Simulation summary

Calculations on orthorhombic Ga₄S₃Te₃ [Immm] (under 4 GPa) with r2SCAN+rVV10 yield a DOS near E_F (about ±0.2 eV) of 0.358 states/eV per atom.
With LDA, we obtain for trigonal Pd₂HfTe₄Se₂ [P3m1] (+1.6% equibiaxial strain in (0001)) a DOS near E_F (about ±0.2 eV) of 0.478 states/eV per atom.
Calculations on rhombohedral VInO₃ [R3c] with revPBE yield a DOS near E_F (about ±0.2 eV) of 0.603 states/eV per atom, a spin polarization P close to the Fermi level of 97.80 % and a max. atomic spin moment m_s of 1.772 μB.
With LDA, we obtain for orthorhombic TaHfLi₂ [Pmm2] a DOS near E_F (about ±0.2 eV) of 0.618 states/eV per atom and an average Fermi velocity of 4.545 10⁵ m/s.
With PBEsol, we obtain for hexagonal Ru₃LaSi₂ [P6/mmm] a DOS near E_F (about ±0.2 eV) of 0.930 states/eV per atom.
Calculations on LaCrGe3 [P63/mmc] (-1.5% biaxial strain in the (10-10) plane) with LDA yield a DOS near E_F (about ±0.2 eV) of 0.489 states/eV per atom, a spin polarization P close to the Fermi level of -5.69 % and a max. atomic spin moment m_s of 1.216 μB. When unstrained LaCrGe3 (hexagonal BaNiO3-type, P63/mmc) is measured, the ordered moment is 1.22 μB (for Cr, neutron diffraction).
With PBEsol, we obtain for orthorhombic CdB₂CSn [Ima2] (under 9 GPa) a DOS near E_F (about ±0.2 eV) of 0.321 states/eV per atom.
With PBE, we obtain for tetragonal Cu₃Co₃Fe₂ [P4mm] (+3.6% equibiaxial strain in (001)) a DOS near E_F (about ±0.2 eV) of 0.787 states/eV per atom, a spin polarization P close to the Fermi level of -60.89 %, a max. atomic spin moment m_s of 2.740 μB, a strain energy of 9.584 meV/atom and an average in-plane stress (tensile positive) of 3.250 GPa.